orthorhombic ordered Ge0.4Si0.6 [Imm2], uniaxial [001] strain of +1%, laterally clamped; r²SCAN; electron effective mass: 0.27 electron masses
rutile RuO2; PET-OMAD-S (machine-learned potential); volume: 10.3 Å³ per atom; vs experiment: volume = 10.46 Å³/atom (diffraction)